DFT results

Fr$_{2}$CuCl$_{5}$ in P4/mmm was studied in DFT-PBEsol (remark: without LO-TO splitting), where its highest zone-center phonon frequency equals 302 cm⁻¹.

KNaBa2Br6 in R3 (+0.75% biaxial strain in the (0001) plane) was studied in DFT-PBEsol (remark: without LO-TO splitting), where its highest zone-center phonon frequency equals 132 cm⁻¹.

Within N12, Zr2Co in I4/mmm (remark: without LO-TO splitting) is found to have a highest zone-center phonon frequency of 230 cm⁻¹.

Mg4NiRh in Cmmm was studied in HISS (remark: without LO-TO splitting), where its highest zone-center phonon frequency equals 318 cm⁻¹.

VPb$_{2}$I$_{6}$ in C2/m (at the lattice parameters of VSn$_{2}$I$_{6}$) was studied in rVV10 (remark: without LO-TO splitting), where its highest zone-center phonon frequency equals 180 cm⁻¹.

Within DFT-PBEsol, NiSi in Pmmn (+4.5% shear, axes [010] and [100]) (remark: without LO-TO splitting) is found to have a highest zone-center phonon frequency of 418 cm⁻¹. Measurements on NiSi (Pnma) find a highest zone-centre phonon of 398 cm⁻¹ (film, Raman scattering at room temperature).

LaPd$_{2}$ in Fd$\bar{3}$m was studied in DFT-PBEsol (remark: without LO-TO splitting), where its highest zone-center phonon frequency equals 240 cm⁻¹.

Cu$_{3}$Sn$_{4}$ in C2/m (+1.12% shear, axes [100] and [010]) was studied in PET-OMat-S (machine-learned potential) (remark: without LO-TO splitting), where its highest zone-center phonon frequency equals 170 cm⁻¹.

Within BLYP, Rb2SeBr4 in I4/mmm (remark: without LO-TO splitting) is found to have a highest zone-center phonon frequency of 155 cm⁻¹.

Within rVV10, PtNiTe$_{4}$ in C2/m (remark: without LO-TO splitting) is found to have a highest zone-center phonon frequency of 201 cm⁻¹.

MgZnHgO$_{3}$ in P2/m was studied in DFT (r2SCAN) (remark: without LO-TO splitting), where its highest zone-center phonon frequency equals 690 cm⁻¹.

Within hybrid DFT (HSE06), Sr$_{2}$Al$_{3}$Ge in Pmm2 (remark: without LO-TO splitting) is found to have a highest zone-center phonon frequency of 413 cm⁻¹.

Within CHGNet 0.3.0+D3(BJ) (machine-learned potential), γ-CsPbI$_{3}$ in Pnma (remark: without LO-TO splitting) is found to have a highest zone-center phonon frequency of 91 cm⁻¹.

Within DFT-PBEsol, Ta$_{3}$Cu in P4/mmm (remark: without LO-TO splitting) is found to have a highest zone-center phonon frequency of 181 cm⁻¹.

ordered GeS$_{0.5}$Se$_{1.5}$ in P$\bar{1}$ (at the lattice parameters of Hf$_{2}$SSe$_{3}$) was studied in r²SCAN+rVV10 (remark: without LO-TO splitting), where its highest zone-center phonon frequency equals 307 cm⁻¹.

wolframite InTaO$_{4}$ in P2/c (-1% (001) biaxial strain) was studied in HSE12s (remark: without LO-TO splitting), where its highest zone-center phonon frequency equals 865 cm⁻¹. When unstrained InTaO4 (P2/c) is measured, the highest zone-centre phonon is 829 cm⁻¹ (powder, Raman scattering).

Within rVV10, ZrIr$_{2}$SSe$_{5}$ in Cm (remark: without LO-TO splitting) is found to have a highest zone-center phonon frequency of 311 cm⁻¹.

LaAg$_{3}$Si$_{2}$ in Cmmm was studied in hybrid DFT (HSE06) (remark: without LO-TO splitting), where its highest zone-center phonon frequency equals 262 cm⁻¹.

Within DFT-PBEsol, Ti$_{4}$V$_{4}$C$_{3}$N in I4mm (remark: without LO-TO splitting) is found to have a highest zone-center phonon frequency of 661 cm⁻¹.

Within PET-OMAD-S (machine-learned potential), Ir2PdZn3 in Cmmm (remark: without LO-TO splitting) is found to have a highest zone-center phonon frequency of 236 cm⁻¹.

Within rVV10, BiSBr in P21/m (+1.6% biaxial strain in the (100) plane, other dimensions held) (remark: without LO-TO splitting) is found to have a highest zone-center phonon frequency of 242 cm⁻¹. As measured, BiSBr (Pnma) has a highest zone-centre phonon of 287 cm⁻¹ (at room temperature, by Raman spectroscopy, on crystals).

RbIn$_{4}$ in I4/mmm was studied in DFT-PBEsol (remark: without LO-TO splitting), where its highest zone-center phonon frequency equals 152 cm⁻¹.

LiAg$_{2}$Ga$_{3}$O$_{6}$ in C2/m was studied in DFT (r2SCAN) (remark: without LO-TO splitting), where its highest zone-center phonon frequency equals 690 cm⁻¹.

K2NiF4-type Ca$_{2}$SiO$_{4}$ (+2% (100) biaxial strain) was studied in optB86b-vdW (remark: without LO-TO splitting), where its highest zone-center phonon frequency equals 779 cm⁻¹.